[PET-OMAD-S (machine-learned potential)] LiYBaTe3 [Cmcm]: G_Hill = 18.68 GPa, Young's modulus (Voigt–Reuss–Hill average) = 47.51 GPa, Voigt-Reuss-Hill Poisson ratio ν_VRH = 0.272, speed of sound (longitudinal, polycrystalline) = 3.292 km/s, transverse elastic wave velocity in the polycrystal = 1.843 km/s, θ_D from elastic constants = 194.4 K
[HSE06] anti-La2O3-type Mg3N2, (11-20) plane strained biaxially by +3%, remaining dimensions unchanged: computed energy gap = 2.41 eV; vs lab value: unstrained Mg3N2 (Ia-3): band gap = 2.8 eV
[HSE06] LiAl2TaO6 [R-3]: CBM effective mass = 1.55 mₑ
[LDA] Cs3O4F [I4/mmm], at 2 GPa: electronic DOS in a window of about ±0.2 eV centered on the Fermi energy = 1.359 states/eV per atom
[r2SCAN] TaCa2O3 [C2/m] (remark: doubtful: the cells may be in different spin or electronic states, so their differences needn't come from the stated change): volume per atom = 12.3 Å³/atom
[revTPSS] Pb2H3Br [P-3m1]: volume per atom = 17.6 Å³/atom
[r2SCAN] IrMoSi [Pnma]: electronic DOS in a window of about ±0.4 eV centered on the Fermi energy = 0.677 states/eV per atom
[r2SCAN] MnPd3Ag4 [Immm], spins alternating (001) planes: electronic DOS in a window of about ±0.4 eV centered on the Fermi energy = 0.296 states/eV per atom, highest spin moment of any atom = 4.234 μ_B, ΔE vs. FM start = -7.86 meV per Mn atom
[PBEsol] Sn4AuCuZrHf [Pmm2]: computed energy gap = 0.00 eV
[r2SCAN] fluorite NpO2: magnetic moment = 1.00 μB/atom
[M08-HX] MnNa2TeO6 [R3], FM ordering: computed energy gap = 6.99 eV
[MACE-MPA-0 (machine-learned potential)] chalcopyrite AlCuS2 [I-42d], (110) plane strained biaxially by +2%, remaining dimensions unchanged: E_strained − E_unstrained = 8.356 meV per atom, half-trace of the in-plane stress tensor (compression negative) = 3.397 GPa